LaFBrI (R3m, no. 160) was studied in rVV10, where its volume per atom equals 29.3 A^3/atom.

Mo2Pt3Ni (P-6m2, no. 187) was studied in r2SCAN meta-GGA, where its C44 equals 88.66 GPa, its Poisson's ratio (Hill) equals 0.384, its polycrystalline longitudinal elastic wave velocity v_l equals 4.722 km/s, its transverse elastic wave velocity in the polycrystal equals 2.052 km/s and its Debye temperature Θ_D from the average sound velocity equals 282.5 K.

Nb6C2ON3 (Cm, no. 8) (-2.4% biaxial strain in the (001) plane) was studied in r2SCAN meta-GGA, where its longest C–X distance (X = first-shell neighbor) equals 2.173 Å and its relative change in the (001) interplanar spacing equals 1.816 %.

YMgAl4 (F-43m) was studied in DFT (PBEsol), where its volume per atom equals 19.3 A^3/atom.

Within DFT-LDA, Rh3CuAl4 (P4/mmm, no. 123) is found to have a calculated bandgap of 0.00 eV.

Sc4AsSe3 (Cmmm, no. 65) (+2% biaxial strain in the (001) plane) was studied in r2SCAN meta-GGA, where its longest Se–X distance (X = first-shell neighbor) equals 2.904 Å and its relative change in the (001) interplanar spacing equals -1.368 %.

Within PBE0, TaRhSn (F-43m, no. 216) (+4.5% biaxial strain in the (001) plane, other dimensions held) is found to have a calculated smallest direct gap of 2.411 eV.

CsHS (cesium hydrosulfide) (I4mm, no. 107) was studied in r2SCAN meta-GGA, where its volume per atom equals 33.8 A^3/atom.

Within PBEsol+DMFT, Hf2ZrNi (P4/mmm) is found to have a highest long-lived on-site d-electron moment in the paramagnetic (PM) phase of 0.079 μ_B, a largest instantaneous d-shell magnetic moment of 1.041 μ_B and a quasiparticle mass enhancement of 1.078.

In2GaAs3 (P3m1) was studied in DFT (PBEsol), where its volume per atom equals 26.4 A^3/atom.

AlN (Fm-3m) (-1.2% biaxial strain in the (001) plane) was studied in HISS, where its calculated smallest direct gap equals 8.523 eV. Measurements on AlN (F-43m) find a smallest direct gap of 5.93 eV (film, spectroscopic ellipsometry).

brookite titanium dioxide (+0.8% uniaxial strain along [001]) was studied in r2SCAN meta-GGA, where its longest O–X distance (X = first-shell neighbor) equals 2.073 Å and its mean lateral strain ε_lat equals -0.227 %.

Within r2SCAN meta-GGA, Ga2AlN3 (C2221) is found to have a lowest optical phonon frequency at Γ (imaginary shown as negative) of 185.6 1/cm, a lattice thermal conductivity at 300 K, averaged over x, y and z of 99.77 W m⁻¹ K⁻¹ and a lattice thermal conductivity (κ_xx + κ_yy + κ_zz)/3 at 300 K with one isotope per element of 106.5 W m⁻¹ K⁻¹.

Within DFT (PBEsol), CsKPdGe2 (P-6m2) (+2% biaxial strain in the (10-10) plane, other dimensions held) (remark: without LO-TO splitting) is found to have a top zone-centre optical mode of 359 1/cm.

CaBi2S2O2 (Cm, no. 8) was studied in DFT-LDA, where its hole effective mass m_h* harmonically averaged over directions equals 0.962 m0 and its ω_max(Γ) of the simulation cell equals 397.5 1/cm.

Within vdW-DF3-opt2, TiCu3S4 (I-42m) is found to have a formation energy from the elements of -0.70 eV/atom.

Within HSE06 hybrid DFT, Ca2La2Ag2SeS5 (Cm) is found to have a calculated bandgap of 1.75 eV.

Within PET-OMat-S (machine-learned potential), Ga3BP3As (Amm2, no. 38) is found to have an arithmetic mean of the Voigt and Reuss shear moduli of 53.63 GPa, a modulus of elasticity (Hill average) of 132.7 GPa, a Poisson's ratio (Hill) of 0.237, an empirical-model Hv of 8.098 GPa, a polycrystalline longitudinal elastic wave velocity v_l of 6.060 km/s and a transverse elastic wave velocity in the polycrystal of 3.559 km/s.

AlPO4 (Cmcm) was studied in DD-r2SCANH, where its calculated bandgap equals 9.46 eV. When AlPO4 (phase not stated) is measured, the optical gap is 8.1 eV.

Within PBEsol+DMFT, MoP (molybdenum phosphide) (Cmcm, no. 63) is found to have a highest long-lived on-site d-electron moment in the paramagnetic (PM) phase of 0.083 μ_B, a largest instantaneous d-shell magnetic moment of 1.735 μ_B and a quasiparticle mass enhancement of 1.101.

Within DFT-LDA, GaAl3As3Sb (Amm2, no. 38) (remark: doubtful: the gap is so narrow that the bands may be inverted) is found to have a hole effective mass m_h* harmonically averaged over directions of 0.158 m0.

SrCa2O3 (P-3m1, no. 164) was studied in r2SCAN meta-GGA, where its lowest optical phonon frequency at Γ (imaginary shown as negative) equals 120.0 1/cm, its lattice thermal conductivity at 300 K, averaged over x, y and z equals 9.259 W m⁻¹ K⁻¹, its lattice thermal conductivity perpendicular to the c axis at 300 K equals 9.762 W m⁻¹ K⁻¹, its lattice thermal conductivity κ_L along c at 300 K equals 8.252 W m⁻¹ K⁻¹ and its lattice thermal conductivity (κ_xx + κ_yy + κ_zz)/3 at 300 K with one isotope per element equals 9.343 W m⁻¹ K⁻¹.

Within PET-OMat-S (machine-learned potential), AlBN2 (P-4m2) is found to have a volume per atom of 8.1 A^3/atom.

CsSrBiBr6 (P312, no. 149) (+1.6% biaxial strain in the (11-20) plane, other dimensions held) was studied in HSE06 hybrid DFT, where its calculated bandgap equals 4.51 eV.